DFT results

compound	space group	experiment	method	shear modulus [GPa]	Young's modulus E [GPa]
Ac2O4Sr	I-42d	-	DFT-r2SCAN	31	85
AlCaFO4Sr2	Fmmm	-	DFT-r2SCAN	68	167
CaGePt	P2_13	-	DFT-r2SCAN	15	43
ordered Mg0.5Cd0.5HfIr2	I4_1/amd	-	DFT-PBEsol	88	231
B-Nb2O5	C2/c	Nb2O5 (P2/m): shear modulus = 58.5 GPa (polycrystal, 295 K, sonic resonance); Nb2O5 (phase not stated): Young's modulus = 171 GPa (ceramic, 298 K, extrapolated to zero porosity)	DFT-r2SCAN	64	162
BeCo3Si4	I-4m2	-	DFT-PBEsol	86	226
NiTi2	Fd-3m	-	DFT-r2SCAN	51	137
CaZr2MoIn2	P4/mmm	-	DFT-PBEsol	37	98
Au2PaSn	I4/mmm	-	DFT-r2SCAN	20	56
Al11Cu5Li16	F-43m	-	DFT-PBEsol	42	100
CrLi2O4V	P2/m	-	r2SCAN+U	84	209
ReSeTe	F-43m	-	r2SCAN+rVV10	52	130
CoS2Zn	P-4m2	-	r2SCAN+rVV10	35	92
ordered Ge0.125Si0.875C	P-4m2	-	DFT-r2SCAN	197	457
Ag3LiS8Sc4	R-3m	-	r2SCAN+rVV10	31	83
Ta2W2O11	C2	-	r2SCAN+U	66	178
As2La4NdO6P2Ru4	I4/mmm	-	DFT-r2SCAN	44	113
Cd4LiLuMg2Te8	P3m1	-	DFT-r2SCAN	12	31
MgO3Pd	R-3	-	r2SCAN+rVV10	81	211
HK2	P-3m1	-	DFT-r2SCAN	3	8
CF6O	Cm	-	r2SCAN+rVV10	5	13
BiSbSr	Cmmm	-	r2SCAN+rVV10	23	57
HfGeO4	Cmmm	-	DFT-r2SCAN	123	315
C3Mo2U2	C2/m	-	DFT-r2SCAN	92	228